{"compound": "TiNb3S8", "space_group": "#160", "method": "r2SCAN+D3(BJ)", "formation energy [eV/atom]": -1.3}
{"compound": "D0c Pt3Al", "method": "PET-OMAD-S (machine-learned potential)", "formation energy [eV/atom]": -0.7, "expt.": "Pt3Al (P4/mbm): formation enthalpy = -280 kJ/mol (quoted from the de Boer 1988 and Pretorius 1991 compilations)"}
{"compound": "LiThNSe", "space_group": "#166", "method": "PBEsol+SOC", "remark": "doubtful: it includes the strain energy of another functional's geometry", "formation energy [eV/atom]": -1.7}
{"compound": "BeAg2TiSe4", "space_group": "#82", "method": "DFT-PBEsol", "formation energy [eV/atom]": -0.5}
{"compound": "CrIr3", "space_group": "#221", "method": "DFT-PBEsol", "formation energy [eV/atom]": -0.2}
{"compound": "Ca8N2Sb2TeSe", "space_group": "#38", "method": "MACE-MPA-0 (machine-learned potential)", "formation energy [eV/atom]": -1.3}
{"compound": "Sr3GeO5", "space_group": "P-43m", "method": "rVV10", "formation energy [eV/atom]": -2.7}
{"compound": "LuInS2", "space_group": "#160", "method": "DFT-PBEsol", "formation energy [eV/atom]": -1.4}
{"compound": "KRbHgTe", "space_group": "#216", "method": "WC", "formation energy [eV/atom]": -0.7}
{"compound": "HfTiCo2W2", "space_group": "#44", "method": "r2SCAN+rVV10", "formation energy [eV/atom]": 0.0}
{"compound": "L11 PtCu", "space_group": "#166", "method": "r2SCAN+SOC", "formation energy [eV/atom]": -0.2}
{"compound": "MgSb2C2", "space_group": "P-3m1", "method": "DFT (LDA)", "remark": "doubtful: it includes the strain energy of another functional's geometry", "formation energy [eV/atom]": 0.7}
{"compound": "InBrCl2", "space_group": "P1", "method": "DFT (LDA)", "remark": "doubtful: it includes the strain energy of another functional's geometry", "formation energy [eV/atom]": -1.2}
{"compound": "Mg2SnGeAs4", "space_group": "I-4", "method": "DFT (LDA)", "formation energy [eV/atom]": -0.3}
{"compound": "Mg2CdZn2O5", "space_group": "#166", "method": "DFT-r2SCAN", "formation energy [eV/atom]": -2.1}
{"compound": "BeF2", "space_group": "I-42d", "method": "DFT-HSE06", "formation energy [eV/atom]": -3.4, "expt.": "BeF2 (amorphous): formation enthalpy = -244.3 kcal/mol (298 K, glassy)"}